1. trigonal RbCoO6Cl (P312, No. 149): DFT (r2SCAN) density 3.812 g cm⁻³, average nearest-neighbor distance 1.823 angstrom, a-axis lattice constant 4.664 angstrom, c lattice constant 6.379 angstrom, average distance from the Cl site to its 6 nearest neighbors 1.676 angstrom
2. cubic Fe (Fm-3m, No. 225): rMS-RPBEl theoretical bandgap 0.00 eV; vs experiment: Fe (phase not stated): band gap 0 eV (a metal, no gap)
3. tetragonal UPSe (P4/nmm, No. 129), +1.6% uniaxial strain along [001]: DFT-PBEsol a-axis lattice constant 3.809 angstrom, c lattice constant 8.222 angstrom, density 9.687 g cm⁻³, average nearest-neighbor distance 2.789 angstrom, shortest U nearest-neighbour distance 2.837 angstrom, largest U–ligand distance in the first coordination shell 3.091 angstrom; vs experiment: unstrained UPSe (P4/nmm): a = 3.951, c = 8.185 Å (X-ray powder diffraction)
4. trigonal HfW2Se4Te2 (P3m1, No. 156): r²SCAN+rVV10 ΔHf -0.54 eV atom⁻¹